With DFT-PBEsol, we obtain for TlHgInCl6 (space group P312) a computed widest gap near the Fermi level of 2.512 eV and a computed gap between filled and empty levels of 2.512 eV.
Calculations on Ga6AlP7 (space group I-4m2) with DFT-HSE06 yield a computed widest gap near the Fermi level of 2.229 eV and a computed gap between filled and empty levels of 2.229 eV.
With HSE12s, we obtain for a neutral Al-on-Ru antisite in RuCoAl (space group F-43m) (24-atom cell) a density of states within about 0.4 eV of the Fermi level of 0.417 states/eV per atom, a spin polarisation near the Fermi level of -23.87 %, a net spin moment of the cell of 20.96 μB and a largest spin moment on one atom of 2.287 μB.
With DFT-PBEsol, we obtain for a (101)-oriented Ta4CoP surface (space group P4/mcc) (5.7 Å film) a density of states within about 0.2 eV of the Fermi level of 0.970 states/eV per atom.
Calculations on Mg substituting for Ag in AgHg2BSe4 (space group I-4) (1 in 4) with DFT-PBEsol (remark: doubtful) yield a substitution energy of -1.61 eV.
With HSEsol+SOC, we obtain for the (100) surface of Ga2BAs2Sb (space group Imm2) (9.7 Å film) a computed band gap of 1.30 eV.
With DFT-PBEsol, we obtain for a (10-10)-oriented Ga2AlAs3 surface (space group P31m) (18.0 Å film) a surface energy of 0.69 J/m2.
Calculations on a (110)-oriented WRu2Zn surface (space group P4/mmm) (6.5 Å film) with HISS yield a density of states within about 0.2 eV of the Fermi level of 0.631 states/eV per atom.
Calculations on a neutral Hf monovacancy (V_Hf) (site 2 of 3) in ordered HfSn0.5Ge0.5O4 (space group Pmmm) (24-atom cell) with DFT-r2SCAN yield a net spin moment of the cell of 4.001 μB and a largest spin moment on one atom of 0.532 μB.
With DFT-PBEsol, we obtain for a (101)-oriented SnTe3 surface (space group P4/nmm) (8.3 Å film) (remark: doubtful) a density of states within about 0.2 eV of the Fermi level of 0.384 states/eV per atom.
With DFT-HSE06, we obtain for a neutral H interstitial defect (H_i) in Hf6CN (space group P-31c) (32-atom cell, from the pure elements) (remark: doubtful: it includes the strain energy of another functional's geometry) a formation energy of -0.73 eV.
With rVV10, we obtain for a 2D slab of YHBrI (space group P-3m1) (1 layer) a mean electron effective mass of 1.53 m_e.
Calculations on Sr2Ga2Ge (space group C2/m) with vdW-DF-cx yield a density of states within about 0.2 eV of the Fermi level of 0.366 states/eV per atom.
With optB88-vdW, we obtain for a neutral Cu antisite on the Mg site (Cu_Mg) in Mg3Y3IrAgCu (space group P3) (27-atom cell) a density of states within about 0.4 eV of the Fermi level of 0.747 states/eV per atom.
Calculations on vanadium-site Pb (Pb_V) in zircon-type yttrium orthovanadate (1 in 6) with mTASK (remark: doubtful) yield a net spin moment of the cell of 1 μB and a largest spin moment on one atom of 0.167 μB.
Calculations on a neutral Se monovacancy (V_Se) (site 2 of 4) in InBi4Se7 (space group P-3m1) (36-atom cell) with r2SCAN+D3(BJ) yield a mean outward shift of the defect site's first shell of neighbours of -0.302 Å and a largest shift of a host atom of 0.305 Å.
Calculations on a 2D slab of SnPS3 (space group R-3) (1 layer) with DFT (LDA) yield a mean electron effective mass of 0.81 m_e.
With HISS, we obtain for a (111)-oriented ordered Mg2Si0.25Sn0.75 surface (space group Pm-3m) (3.8 Å film) an electron affinity of 2.92 eV.
With SevenNet-0 (machine-learned potential), we obtain for a (11-20)-oriented Ru2RhCoAl4 surface (space group R3m) (6.2 Å film) a surface energy of 2.21 J/m2.
Calculations on Cs2SnCl4Br2 (space group I4/mmm) with N12 yield a mean electronic relative permittivity of 2.769 and a long-wavelength refractive index (mean over directions) of 1.664.
With DFT-r2SCAN, we obtain for a (10-11)-oriented Mg2Hf2Pt3 surface (space group R-3m) (11.7 Å film) a work function of 3.30 eV.
Calculations on UAl4 (space group Imma) with DFT-PBEsol (remark: not the ground state) yield a lattice constant a of 4.345 Å, a lattice constant b of 6.117 Å, a lattice constant c of 13.69 Å, a density of 6.318 g/cm³, a mean distance to the nearest neighbour of 2.746 Å and a shortest distance between two atoms of 2.587 Å. Measurements on it find a = 4.41, b = 6.27, c = 13.71 Å (Weissenberg X-ray photographs, on the paper's own axes) and a density of 6 g/cm³ (293 K).
Calculations on a neutral Ca antisite on the Tl site (Ca_Tl) in Ca3TlN (space group Pm-3m) (40-atom cell, from the pure elements) with rMS-RPBEl (remark: doubtful: it includes the strain energy of another functional's geometry) yield a formation energy of 1.99 eV.
With DFT-PBEsol, we obtain for a (010)-oriented Y3GeTe2 surface (space group C2/m) (12.7 Å film) a surface energy of 1.41 J/m2.
Calculations on the (010) surface of PdZn5 (space group Amm2) (5.6 Å film) with MACE-MPA-0 (machine-learned potential) yield a surface energy of 0.78 J/m2.
Calculations on a (010)-oriented Pd2Sn surface (space group Pnma) (8.7 Å film) with r2SCAN-L yield a work function of 4.57 eV.
Calculations on a (100)-oriented SrBe2P2 surface (space group I4/mmm) (9.1 Å film) with DFT-HSE06 yield a computed band gap of 0.65 eV.
Calculations on Ba5Zn6 (space group P-6m2) with DFT-r2SCAN yield a computed band gap of 0.00 eV.
With r2SCAN+rVV10, we obtain for Fe-site Mo (Mo_Fe) in Zr2Nb3Fe (space group R-3m) (1 in 4) a density of states within about 0.4 eV of the Fermi level of 0.933 states/eV per atom.
With HSEsol, we obtain for Co3Si (space group I4/mcm) a density of states within about 0.2 eV of the Fermi level of 0.259 states/eV per atom, a spin polarisation near the Fermi level of -20.77 % and a largest spin moment on one atom of 1.754 μB.
Calculations on a (001)-oriented B1 plutonium monoantimonide surface (9.2 Å film) with DFT-r2SCAN yield a computed band gap of 0.00 eV.
With DFT-PBEsol, we obtain for IrPd2AgO6 (space group R3) a volume of 11.6 Å³/atom.